Computed values

optB88-vdW run on ordered W0.5Mo0.5O3 (P4cc), substitutional tantalum on the molybdenum site (Ta_Mo), 1-in-4 replacement (remark: doubtful: the moment doesn't fit the electron count, so bands are partly filled on this k-mesh) finished: net spin magnetisation per cell = 0.511 μ_B, largest single-site spin moment (m_max) = 0.062 μ_B
PBE+D3(BJ) run on ordered AlP0.5As0.25Sb0.25 (Cm), (010) face, film thickness 10.1 Å (remark: doubtful: it includes the strain energy of another functional's geometry) finished: surface energy per unit area = 0.88 J/m²
optB88-vdW run on TiSSe (P3m1), ultrathin sheet, 1 ML finished: electronic density of states near the Fermi level (within about 0.2 eV) = 0.258 states/eV per atom
PBE run on TiS (P63/mmc), (10-10) face, film thickness 5.5 Å finished: workfunction = 3.93 eV
PBEsol run on ScTaGa2As2 (F222), (110) face, film thickness 8.8 Å finished: surface energy per unit area = 0.89 J/m²
PBE run on ordered Cd0.5Hg0.5SbS2Cl (Pmn21) finished: mean Hg–neighbor distance (6 nearest neighbors) = 2.850 angstrom
PBE run on hcp Li (P63/mmc) finished: electronic density of states near the Fermi level (within about 0.4 eV) = 0.476 states/eV per atom, directionally averaged bare plasma frequency = 6.523 eV, ħω_p,ab = 6.476 eV, ω_p ∥ c = 6.616 eV, direction-averaged ρλ = 9.578 10⁻¹⁶ Ω m², ρλ figure of merit for basal-plane transport = 9.588 10⁻¹⁶ Ω m² [measured: Li (Im-3m): plasma energy 6.4 eV (Drude fit to optical data), plasma energy 6.4 eV (by fitting optical data)]
PBE run on Al4InGaSe6, ultrathin sheet (remark: doubtful: the cell and its end members may not have kept one structure) finished: E_mix (reference: In5GaSe6 and Al5GaSe6 sheets of the same type) = -6.209 meV/atom
PBE run on LiAg3O2 (Ibam), neutral antisite lithium on the silver sublattice (Li_Ag) (8-fold site), vs. pure elements, 24 atoms/cell finished: formation energy E_f = -2.19 eV
PBEsol run on B3 TiC, (110) face, film thickness 8.4 Å (remark: doubtful: the gap is so narrow that the bands may be crossed or inverted) finished: calculated smallest direct gap = 0.329 eV
PBEsol run on ordered NbAs0.5P0.5 (Imm2), (010) face, film thickness 6.9 Å (remark: doubtful: it includes the strain energy of another functional's geometry) finished: surface energy per unit area = 2.61 J/m²
PBEsol run on In5Sn (C2/m), (010) face, film thickness 3.4 Å finished: surface energy per unit area = 0.52 J/m²
SevenNet-l3i5 (machine-learned potential) run on α-quartz SiO2 (P3221), (0001) surface, 7.3 Å film finished: surface energy per unit area = 2.19 J/m² [measured: SiO2 (quartz, P3121): mean surface energy 0.78 J/m² (powder)]
r2SCAN run on HfNbCN (R3m), substitutional zirconium on the hafnium site (Zr_Hf), x_Zr = 25% finished: electronic density of states near the Fermi level (within about 0.4 eV) = 0.320 states/eV per atom
LDA run on R8 Ge (R-3), (11-20) surface, 12.5 Å film, hydrogen-capped finished: IP = 4.50 eV
rVV10 run on ordered Sn0.25Ge0.75I2 (R-3m), ultrathin sheet, 3 layers thick finished: conduction band minimum below the vacuum level = 4.10 eV
HSEsol run on Al5P2As3 (R3m), (11-20) surface, 8.0 Å film finished: calculated smallest direct gap = 2.147 eV
PET-MAD-S 1.6 (machine-learned potential) run on Li2GeSe3 (Cc) finished: ΔE_f = -0.91 eV per atom
PBEsol run on rock-salt SnSe, substitutional gallium on the tin site (Ga_Sn), 1-in-16 replacement finished: energy of substitution = 0.29 eV
rev-vdW-DF2 run on alpha-GeSe, ultrathin sheet, 3 layers thick (remark: doubtful) finished: energy of cleavage = 0.46 J/m²
PBEsol run on Cu3NF3 (Pm-3m), substitutional oxygen on the nitrogen site (O_N), 1-in-4 replacement finished: cell length a = 4.160 angstrom, average distance from the impurity site to the 6 nearest atoms = 2.164 angstrom, per-atom volume change ΔV/V_0 = 0.927 %
LDA (VWN) run on PdNi, slab cut parallel to the (100) plane, slab thickness ca. 13 Å, Miller indices {111} referred to the underlying cubic lattice finished: magnetic moment per atom = 0.54 μB/atom
PET-OMAD-S+D3(BJ) (machine-learned potential) run on ordered Si2.5Ge0.5N4 (I-4) finished: ΔH_mix relative to Si3N4 (I-43d) and Ge3N4 (I-43d) = 3.551 meV/atom
PET-OMAD-S (machine-learned potential) run on trigonal Te (P3121), neutral interstitial copper (Cu_i), vs. pure elements, 27 atoms/cell (remark: doubtful: it includes the strain energy of another functional's geometry) finished: formation energy E_f = 0.73 eV
WC run on NaZnSb, (100) film, about 11 Å thick, with In for the outermost Na finished: electronic density of states near the Fermi level (within about 0.2 eV) = 0.221 states/eV per atom
SCAN run on AlN, substitutional indium on the aluminum site (In_Al), 1-in-18 replacement (remark: doubtful: it includes the strain energy of another functional's geometry) finished: energy of substitution = 3.86 eV
PBE+D3(BJ) run on HfSn3S8 (Cm), neutral missing sulfur atom (v_S) (site 8 of 8), vs. pure elements, 24 atoms/cell finished: formation energy E_f = 1.77 eV
MS2 run on γ-InSe (R3m), sheet, 3 layers finished: IP = 5.66 eV
PBEsol0 run on AlGa2N3 (Fmm2) finished: calculated band gap E_g = 2.94 eV [measured: AlGa2N3 (alloy, P63mc): band gap 4.09 eV (film, photoluminescence peak)]
PBEsol run on CuAu-I ordered In0.5Ga0.5As (P-4m2) finished: volume per atom = 25.4 Å^3/atom
r2SCAN run on Ni3Te2 (P21/m), (010) face, film thickness 7.5 Å (remark: doubtful: it includes the strain energy of another functional's geometry) finished: surface energy per unit area = 0.88 J/m²
LDA run on ordered Hf0.2Zr0.6Ti0.2N (Imm2) (remark: doubtful: it includes the strain energy of another functional's geometry) finished: ΔH_mix relative to HfZr4N5 (Immm) and HfTi4N5 (Immm) = 23.14 meV/atom